According to r²SCAN, Y3FeAg in P2_1/m, #11 has an atomic volume of 25 Å³ per atom.
According to PET-MAD-S 1.6 (machine-learned potential), Ta6Ru7 in R-3m, #166 has an atomic volume of 16 Å³ per atom.
At the mBEEF level, TiNb3Si2 in Fmm2, #42 shows an atomic volume of 16 Å³ per atom.
At the PET-MAD-S 1.6 (machine-learned potential) level, Hf4NbMoC5N in P1, #1 shows an atomic volume of 12 Å³ per atom.
According to PET-MAD-S 1.6 (machine-learned potential), CsRbCd2Sb2 in C2/m, #12 has an atomic volume of 39 Å³ per atom.
According to r²SCAN, VIrGa in P-62m, #189 has an atomic volume of 14 Å³ per atom.
According to MACE-MPA-0 (machine-learned potential), PbSiGe3O9 in P-6c2, #188 has an atomic volume of 14 Å³ per atom.
At the PBEsol level, Cu2La2O2SSe in P4mm shows an atomic volume of 17 Å³ per atom.
According to r²SCAN, NiPt2AgCu4 in Pmm2, #25 has an atomic volume of 13 Å³ per atom.
At the r²SCAN+D3(BJ) level, La2Cu2O5 in Pbam, #55 shows an atomic volume of 12 Å³ per atom. As measured, La2Cu2O5 (Pbam) has a volume of 12.44 Å³/atom (10 K, diffraction).
According to r²SCAN, Cs2PbSn2Te4 in C2/m, #12 has an atomic volume of 41 Å³ per atom.
According to PET-OMAD-S (machine-learned potential), TaW2 in P21/m has an atomic volume of 16 Å³ per atom.
At the r²SCAN level, YZnFeO6 in P312, #149 shows an atomic volume of 12 Å³ per atom.
According to r²SCAN+D3(BJ), Ti3Pd5 in P4/mmm, #123 has an atomic volume of 15 Å³ per atom.
At the PBEsol level, CaLaCuTe3 in P21/m shows an atomic volume of 30 Å³ per atom.
At the r²SCAN+D3(BJ) level, Ti6TeSe5 in Cmm2, #35 shows an atomic volume of 19 Å³ per atom.